At the PBE+U level, Eu2OsFe3 (P63/mmc) shows a net magnetic moment of 1.13 μB/atom. At the SevenNet-l3i5 (machine-learned potential) level, RuO₂ (P4₂/mnm, no. 136) shows a volume of 10.8 Å³/atom. Experimentally, RuO2 (P42/mnm) has a volume of 10.45 Å³/atom (diffraction). According to GGA-PBE, Cu3Au-type MnZn₃ (magnetic moments reversed on every other (001) plane) has a net magnetic moment of 0.00 μB/atom. At the PET-OMat-S (machine-learned potential) level, ordered W₀.₇₅Mo₀.₂₅O₃ (Cmmm, no. 65) (remark: without LO-TO splitting) shows a highest zone-center phonon frequency of 975 cm-1. According to HSE, K₃NaCrCl₆ (R3̄m, no. 166) (at 8 GPa) (remark: doubtful: the run may have ended in a false, metastable or unconverged electronic or spin state) has a largest spin moment on one atom of 3.799 μB. At the vdW-DF-C09 level, CdHgSTe (P3m1) (-1.5% biaxial strain in the (0001) plane) shows an energy relative to the unstrained cell of 2.953 meV/atom and a mean in-plane stress, positive in tension of -1.129 GPa. According to LDA, CdScS₂Cl (P2/m, no. 10) (lattice parameters set to CdGaS₂Cl values) has a calculated smallest direct gap of 0.913 eV. At the GW (G0W0 from PBE) level, Al2PAs (R3m) shows a calculated band gap of 2.08 eV. At the PET-OMat-S (machine-learned potential) level, Ag₂NiSn (Pm, no. 6) (+0.75% (001) biaxial strain) shows a volume of 17.4 Å³/atom. At the GGA-PBEsol level, ordered Ge₂.₅Si₀.₅N₄ (F4̄3m, no. 216) shows a lattice constant a of 8.151 Å, a density of 6.173 g/cm³ and a mean distance to the nearest neighbour of 1.883 Å. At the r²SCAN level, SrSi₂ (P4₁32, no. 213) shows a longitudinal speed of sound in a polycrystal of 5.687 km/s, a transverse speed of sound in a polycrystal of 3.214 km/s and an elastic Debye temperature of 372.3 K. When SrSi2 (P4132) is measured, the Debye temperature is 380 K (polycrystal, from elastic constants, quoted from Hashimoto et al.). According to rev-vdW-DF2, ordered Mo₀.₅W₀.₅Se₂ (P6̄m2, no. 187) (at 1.5 GPa) has a lattice constant a of 3.286 Å, a lattice constant c of 12.78 Å, a density of 8.278 g/cm³, a mean distance to the nearest neighbour of 2.537 Å and a mean distance from the W site to its 6 nearest neighbours of 2.541 Å. According to RPBE, ordered Mg₀.₂₅Cd₀.₂₅Zn₀.₅O (Pmm2, no. 25) has a calculated band gap of 0.92 eV. At the GGA-PBE level, IrCo2Ni (P4/mmm) (at 4 GPa) shows a lattice constant a of 2.584 Å, a lattice constant c of 7.031 Å, a density of 13.04 g/cm³, a mean distance to the nearest neighbour of 2.506 Å, a shortest distance from Ir to its first shell of neighbours of 2.584 Å and a longest distance from Ir to its first shell of neighbours of 2.593 Å. At the WC level, MgCdZnS₃ (P3m1, no. 156) shows a volume of 22.1 Å³/atom. At the PET-MAD-S 1.6 (machine-learned potential) level, defect chalcopyrite CdAl₂S₄ (I4̄, no. 82) (+2.4% (110) biaxial strain) shows an energy relative to the unstrained cell of 7.263 meV/atom and a mean in-plane stress, positive in tension of 2.069 GPa. According to GW (G0W0 from LDA), B1 AlN has a calculated band gap of 6.05 eV. Experiment gives AlN (phase not stated) a band gap of 6.2 eV (extrapolated to 0 K, Varshni fit). At the r²SCAN level, Ca₂PBr (P6̄m2, no. 187) shows a volume of 31.7 Å³/atom. According to HSE06@PBE, cubic BaZrO₃ (Pm3̄m, no. 221) has a calculated band gap of 4.97 eV. Experiment gives BaZrO3 (Pm-3m) a band gap of 5.3 eV (cubic perovskite). According to LDA, Pd₂Co₃ (R3̄m, no. 166) (+0.8% (001) biaxial strain) has a calculated band gap of 0.00 eV. According to GGA-PBE, NbMn₂Al (Fm3̄m, no. 225) (-0.5% (001) biaxial strain) has a density of states within about 0.2 eV of the Fermi level of 0.756 states/eV per atom, a mean Fermi velocity of 2.298 10⁵ m/s, a spin polarisation near the Fermi level of -97.07 %, a largest spin moment on one atom of 1.175 μB, an energy relative to the unstrained cell of 0.749 meV/atom and a mean in-plane stress, positive in tension of -1.531 GPa. At the GW (G0W0 from LDA) level, CsCl (Pm3̄m, no. 221) ((110) in-plane biaxial strain of -4.5%, no out-of-plane cell relaxation) shows a calculated smallest direct gap of 7.381 eV. When unstrained CsCl (Pm-3m) is measured, the band gap is 8.3 eV. According to HSE, a 2D form of W₂MoS₆ (both in-plane lattice constants changed by +1%) has a calculated band gap of 2.32 eV. At the r2SCAN+rVV10 level, ordered In₀.₅Ga₀.₅Te (R3m, no. 160) shows a volume of 33.1 Å³/atom.